Computed values

## 211 MAX phase Ta<sub>2</sub>AlC
BLYP results
G<sub>iso</sub>: 109 GPa
isotropic Young's modulus: 272 GPa
Poisson's ratio (polycrystalline average): 0.244
c<sub>11</sub>: 305 GPa
c<sub>12</sub>: 104 GPa
c<sub>13</sub>: 121 GPa
experiment: shear modulus 121 GPa (polycrystal, experiment), Young's modulus 292 GPa (polycrystal, experiment), Poisson's ratio 0.2 (211 MAX phase)

## hcp cobalt metal in P6<sub>3</sub>/mmc
PBE+D3 results
G<sub>iso</sub>: 117 GPa
isotropic Young's modulus: 300 GPa
Poisson's ratio (polycrystalline average): 0.286
c<sub>11</sub>: 397 GPa
c<sub>12</sub>: 185 GPa
c<sub>13</sub>: 122 GPa
experiment: shear modulus 76 GPa (ε, hexagonal), Young's modulus 213 GPa, Poisson's ratio 0.32 (single crystal, Voigt-Reuss average of measured single-crystal constants), C11 306.3 GPa (hexagonal, single crystal, 298 K), C12 159 GPa (hexagonal, single crystal, 298 K), C13 103 GPa (hcp)